DFT results

| formula | space group | method | volume [Å³ per atom] | lab value |
|---|---|---|---|---|
| strontianite (strontium carbonate) | Pnma | GGA-PBEsol | 12.8 | volume 12.95 Å³/atom (diffraction) |
| orthorhombic GaDy4SbS9 | Aea2 | GGA-PBEsol | 21.0 | volume 21.73 Å³/atom (293 K, diffraction) |
| ScAg2 | I4/mmm | optB86b-vdW | 18.4 | - |
| orthorhombic BaZnF4 (barium zinc fluoride) | Cmc21 | r²SCAN+D3 | 14.6 | volume 14.72 Å³/atom (113 K, diffraction) |
| orthorhombic Sn2ZnNa2S6 | Fdd2 | HSEsol | 25.1 | volume 25.28 Å³/atom (293 K, diffraction) |
| L12 Cu3Au | Pm-3m | revPBE | 13.8 | volume 13.08 Å³/atom (diffraction) |
| gahnite (zinc aluminate) | - | revPBE+D3 | 9.5 | volume 9.44 Å³/atom (diffraction) |
| PbHfO3 | Pbam | optB88-vdW | 14.2 | volume 14.10 Å³/atom (100 K, diffraction) |